Calculated properties

ZrIrCuIn (space group F-43m, no. 216) by r2SCAN -> cell volume per atom 16.9 Å3/atom
CsBaN3O6 (space group R3) by MACE-MPA-0 (machine-learned potential) -> cell volume per atom 21.3 Å3/atom
Ga5As4P (space group Imm2, no. 44) by GFN1-xTB (tight binding) -> cell volume per atom 23.7 Å3/atom
GeSn9 (space group R3m) by HISS -> cell volume per atom 33.2 Å3/atom
NaTl4Br3I2 (space group C2/m, no. 12) by PBEsol -> cell volume per atom 36.1 Å3/atom
VCuSe2 (space group P63mc, no. 186) by r2SCAN -> cell volume per atom 17.4 Å3/atom
TiCuZnAl (space group Pmmm) by PET-OMAD-S (machine-learned potential) -> cell volume per atom 14.1 Å3/atom
In8P5Sb3 (space group Pm) by PET-OMAD-S (machine-learned potential) -> cell volume per atom 28.5 Å3/atom
KSbF6 (space group Fm-3m, no. 225) by PET-MAD-S 1.6 (machine-learned potential) -> cell volume per atom 22.9 Å3/atom
CaZnOTe (space group P63mc, no. 186) by TM -> cell volume per atom 21.0 Å3/atom
SiP (space group P-3m1, no. 164), biaxially strained by -1% in the (0001) plane by PET-OMat-S+D3(BJ) (machine-learned potential) -> cell volume per atom 19.1 Å3/atom [measured: unstrained SiP (Cmc21): volume = 20.64 Å³/atom (293 K, diffraction)]
Ni5AuSn6 (space group R-3) by r2SCAN+rVV10 -> cell volume per atom 17.7 Å3/atom
In2Ga2Sb3As (space group P3m1, no. 156) by PBEsol -> cell volume per atom 30.0 Å3/atom
HfTa2NbC4 (space group Pmm2) by PBEsol -> cell volume per atom 11.2 Å3/atom
fluorite CaF2, optimized from an Immm cell by PET-OMAD-S (machine-learned potential) -> cell volume per atom 13.3 Å3/atom [measured: volume = 13.59 Å³/atom (diffraction)]
InSe (space group C2/m, no. 12), biaxially strained by +1.5% in the (100) plane by PET-MAD-S 1.6+D3(BJ) (machine-learned potential) (remark: doubtful: it relaxed to a cell whose proportions differ from the given one's by over 8%) -> cell volume per atom 27.5 Å3/atom